CoAuCu (space group P3m1, No. 156), +1% biaxial strain in the (11-20) plane / EAM (force field) / strain-induced change in total energy: 1.734 meV/atom / average in-plane stress (tensile positive): 2.046 GPa
Ti₂NbAl₉ (space group Fmmm, No. 69) / HSEsol / D(E) averaged from about 0.4 eV below to about 0.4 eV above E_F: 0.265 states/eV per atom / polycrystalline shear modulus in the Voigt-Reuss-Hill approximation: 108.4 GPa / Young's modulus E in the Hill approximation: 253.1 GPa / highest zone-center phonon frequency of the computed cell: 390.9 cm⁻¹ / E_mix (ref. TiAl₃ and NbAl₃, both I4/mmm): 0.874 meV/atom / isotropic Poisson ratio (VRH): 0.167
HgZn₄SSe₄ (space group R3m, No. 160) / Stillinger-Weber (force field) / polycrystalline shear modulus in the Voigt-Reuss-Hill approximation: 26.33 GPa / Young's modulus E in the Hill approximation: 69.65 GPa / C11: 99.89 GPa / C12: 47.25 GPa / C13: 46.00 GPa / C33: 111.1 GPa
GaSbS₂ (space group P2/c, No. 13) / DFT-LDA / mean atomic volume: 21 Å³/atom
CsGeP (space group P3m1) / PET-OMat-S+D3(BJ) (machine-learned potential) / mean atomic volume: 28 Å³/atom
RbVOBr₃Cl (space group P1, No. 1) / DD-PBE0+SOC / computed band-gap energy: 2.7 eV
SrMg2N2 (space group P-3m1), +1.5% uniaxial strain along [1-100] / PET-OMat-S (machine-learned potential) / strain-induced change in total energy: 1.663 meV/atom / uniaxial stress (+ tensile, − compressive): 2.414 GPa
Pb₃Si₂C₃ (space group Fmm2, No. 42) / HSE06 hybrid DFT / computed band-gap energy: 0.0 eV
β-cristobalite-type GeO₂ (space group I-42d, No. 122) / r2SCAN meta-GGA / mean atomic volume: 16 Å³/atom; vs observed: GeO2 (P42/mnm): volume = 9.26 Å³/atom (diffraction)
ZnBe4S2Se3 (space group Imm2) / PET-MAD-S 1.6 (machine-learned potential) / mean atomic volume: 17 Å³/atom
Mg₂In₂Br₅Cl (space group I4/mmm, No. 139) / r2SCAN meta-GGA / one-third of the trace of the high-frequency dielectric tensor: 4.152 / long-wavelength refractive index n_∞ averaged over polarisation directions: 2.038 / double refraction (n_e − n_o): 0.015
YZrPd₂ (space group Amm2, No. 38) / HSE06 hybrid DFT / mean atomic volume: 20 Å³/atom
B2 PdAl (space group Pm-3m, No. 221) / DFT (PBEsol) (remark: doubtful: the cell isn't fully relaxed) / mean atomic volume: 14 Å³/atom
Si (space group P21/m), at 4 GPa / DFT (PBEsol) / mean atomic volume: 20 Å³/atom; vs observed: Si (Fd-3m) at ambient pressure: volume = 20.02 Å³/atom (298 K, diffraction)
PtTe (space group R-3m), -0.8% biaxial strain in the (0001) plane / r²SCAN+D3(BJ) / unit cell dimension a: 3.924 angstrom / length of lattice vector c: 20.42 angstrom / mass density: 11.80 g/cm3 / mean nearest-neighbour distance: 2.591 angstrom / min. Pt–1NN distance: 2.591 angstrom / longest Pt–neighbour distance in the first coordination sphere: 2.719 angstrom; vs observed: unstrained PtTe (R-3m): a = 3.953, c = 19.794 Å (single crystal, 200 K, single-crystal X-ray diffraction)
Cu₆Ga₂N (space group Fm-3m, No. 225) / DFT (PBEsol) / mean atomic volume: 12 Å³/atom
Rb₂TeS₂ (space group Cmc2₁, No. 36) / HSE06 hybrid DFT / computed band-gap energy: 2.0 eV
TiTa (space group P2₁/m, No. 11) / MS1 / D(E) averaged from about 0.2 eV below to about 0.2 eV above E_F: 1.366 states/eV per atom / mean Fermi speed: 2.780 10⁵ m/s
Zr₂WC₂ (space group R3m, No. 160) / DFT (PBEsol) / C33: 413.3 GPa / C44: 104.5 GPa / isotropic Poisson ratio (VRH): 0.284 / longitudinal sound speed in the polycrystalline material: 6.224 km s⁻¹ / transverse wave speed c_T in a polycrystalline solid: 3.418 km s⁻¹ / Θ_D (elastic): 474.8 K
V₆SnSb (space group Pm-3, No. 200) / PET-OMat-S (machine-learned potential) / longitudinal sound speed in the polycrystalline material: 5.378 km s⁻¹ / transverse wave speed c_T in a polycrystalline solid: 2.517 km s⁻¹ / Θ_D (elastic): 340.9 K
HgCd2SSe2 (space group Cm) / HSE03 / mean atomic volume: 28 Å³/atom
SrPdAgGe₂ (space group F222, No. 22) / r2SCAN meta-GGA / unit cell dimension a: 6.297 angstrom / unit-cell edge length b: 6.315 angstrom / length of lattice vector c: 10.34 angstrom / mass density: 7.225 g/cm3 / mean nearest-neighbour distance: 2.721 angstrom / avg. distance from Pd to its 4 NNs: 2.595 angstrom
Ti₂PtNiCu₂Al₂ (space group P-4m2, No. 115) / HSE06 hybrid DFT / computed band-gap energy: 0.0 eV
LiFeCl₄ (space group I-4, No. 82) / r2SCAN meta-GGA / effective mass of electrons: 6.23 mₑ
Ti₂MoC (space group C2/m, No. 12), on the lattice of Ti2NbC / optB88-vdW / D(E) averaged from about 0.2 eV below to about 0.2 eV above E_F: 1.015 states/eV per atom / mean Fermi speed: 2.722 10⁵ m/s
Ba₃Zn₂Sb₄ (space group C2/m, No. 12) / r2SCAN meta-GGA / avg. distance from Zn to its 4 NNs: 2.796 angstrom
Pb₃Zn₂S₃Te₂ (space group R3m, No. 160) / HSE03+SOC (remark: doubtful: the cells may differ in a second way, such as a distortion that only some of them made, so their differences needn't come from the stated change) / computed smallest direct gap: 0.550 eV
KPtO₆I (space group P312, No. 149) / DFT-LDA / computed smallest direct gap: 2.171 eV
In₄Al₂AsSb₅ (space group P3m1, No. 156), -1% biaxial strain in the (0001) plane / r2SCAN meta-GGA / lowest zone-center optical phonon frequency (negative if imaginary): 25.42 cm⁻¹
LuTaS₄ (space group C2/c, No. 15) / HSE06 hybrid DFT / computed smallest direct gap: 1.397 eV
RbBa₂SbO (space group P4/mmm, No. 123) / r2SCAN meta-GGA / directionally averaged hole effective mass (harmonic mean): 0.269 mₑ
Sc₂HfNbGe₂ (space group P-4m2, No. 115), on the lattice of Sc2TiNbGe2 / MVS / D(E) averaged from about 0.2 eV below to about 0.2 eV above E_F: 0.681 states/eV per atom